First-principles data

Task: estimate the HSE06 result for V3O5 (space group P2/c).
Answer: computed energy band gap 1.9 eV
In the lab, it shows an optical gap of 0.62 eV (298 K).

Q: What does HSE06 give for LaCuOS (space group P4/nmm)?
A: The computed direct gap E_g^dir is 2.89 eV.
As measured, it has a band gap of 3.1 eV.

Task: estimate the HSE06 result for MgPdTe (space group F-43m).
Answer: computed energy band gap 0.0 eV

Q: What does AMSET (on r2SCAN's bands) give for BeGeAsP (space group Cc)?
A: The electron mobility in the cell is 662.1 cm²/Vs and the μ_h in the photovoltaic cell is 615.5 cm²/Vs.

Task: estimate the r2SCAN result for bcc Fe(111).
Answer: E_vac − E_F 3.8 eV
Experimentally, the (111) surface of Fe (Im-3m) has a work function of 4.81 eV (bcc, single crystal, (111) face, photoemission).

Q: What does optB86b-vdW give for Cu2MgSnTe4 (space group I-42m)?
A: The volume is 30 Å³/atom.

Q: What does r2SCAN give for barite-type CaSO4(210) (space group Pnma)?
A: The γ_surf is 0.6 J/m^2.

Task: estimate the r2SCAN result for KPt2S3 (space group R-3m).
Answer: B_0 37 GPa

Task: estimate the HSE06 result for Y3VO6 (space group R-3).
Answer: Young's modulus E from the HSE06 hybrid functional 162 GPa, shear elastic modulus 61 GPa and B (HSE06) 161 GPa

Task: estimate the r2SCAN result for Mn3Ge2 (space group R-3m).
Answer: formation energy -0.1 eV/atom

Task: estimate the r2SCAN result for Ba3VO6 (space group P-1).
Answer: volume 17 Å³/atom

Q: What does GW (G₀W₀@HSE06) give for BaPtO3 (space group P63mc)?
A: The computed energy band gap is 4.6 eV.

Task: estimate the r2SCAN+U result for Ba7SrTi8O24 (space group I4mm).
Answer: magnetization M 0.0 μB per atom

Task: estimate the r2SCAN+rVV10 result for BaSrSiS4 (space group P21/m).
Answer: volume 25 Å³/atom

Task: estimate the r2SCAN+D4 result for C6O3N6(20-21) (space group P63/m).
Answer: γ_surf 0.1 J/m^2

Q: What does r2SCAN give for Sb2O3(100) (space group Pccn)?
A: The ionization energy is 5.4 eV.

Q: What does r2SCAN give for CaY2BeO5 (space group Pnma)?
A: The ρ_calc is 5.08 g cm⁻³, the decomposition energy (negative if stable) is 97 meV per atom and the E_coh is 6.58 eV/atom.

Q: What does r2SCAN+U give for K2Ni3F8 (space group P21/c) (remark: not an altermagnet)?
A: The transport spin polarization for the optimal current direction is 0.00 %, the largest altermagnetic band splitting is 0.00 eV and the average altermagnetic spin splitting is 0.000 eV.

Q: What does r2SCAN give for Ca3MoO6 (space group R-3)?
A: The B_0 is 117 GPa.

Q: What does HSE06 give for Bi2GeO5 (space group Cmc21)?
A: The B (HSE06) is 53 GPa, the shear modulus calculated with the HSE06 hybrid functional is 44 GPa and the Young's modulus E from the HSE06 hybrid functional is 103 GPa.

Q: What does the RPA on formation and cohesion (on r2SCAN's orbitals) give for Sr6ZrO8 (space group Fm-3m) (remark: from hcp Zr)?
A: The energy of formation from the elements within the RPA is -3.20 eV/atom.

Task: estimate the diffusion Monte Carlo on cohesion (with LDA's fixed nodes) result for Mg4Te3Se (space group P-4m2).
Answer: atomisation energy per atom calculated with diffusion QMC 3.211 eV/atom

Q: What does diffusion Monte Carlo on cohesion (with LDA's fixed nodes, against r2SCAN+rVV10) give for TeSe2 (space group C2)?
A: The DMC correction to E_coh is -0.23 eV/atom.

Q: What does r2SCAN give for NbAg2(10-11) (space group P6/mmm)?
A: The γ_surf is 1.6 J/m^2.

Q: What does r2SCAN+rVV10 give for GeSbSe (space group C2/m)?
A: The magnetization M is 0.0 μB per atom.

Q: What does the RPA on formation and cohesion (on r2SCAN's orbitals) give for double perovskite Ba2MgWO6 (space group Fm-3m)?
A: The atomisation energy per atom within the random phase approximation (RPA) is 5.81 eV/atom and the energy of formation from the elements within the RPA is -3.00 eV/atom.

Q: What does r2SCAN give for MgMoN2 (space group R-3m)?
A: The volume is 10 Å³/atom.
Experiment gives MgMoN2 (P63/mmc) a volume of 9.68 Å³/atom (298 K, diffraction).

Task: estimate the PBEsol result for Sc5Ru3 (space group P63/mcm).
Answer: magnetization M 0.0 μB per atom

Q: What does r2SCAN give for HfPdAs (space group P-62m)?
A: The volume is 17 Å³/atom.

Q: What does HSE06+D3 give for chalcopyrite CuGaTe2?
A: The magnetization M is 0.0 μB per atom.

Task: estimate the r2SCAN result for BaCu3O4 (space group Cmmm).
Answer: formation energy -1.3 eV/atom

Q: What does r2SCAN give for K3O(NO2) (space group I4cm)?
A: The magnetization M is 0.0 μB per atom.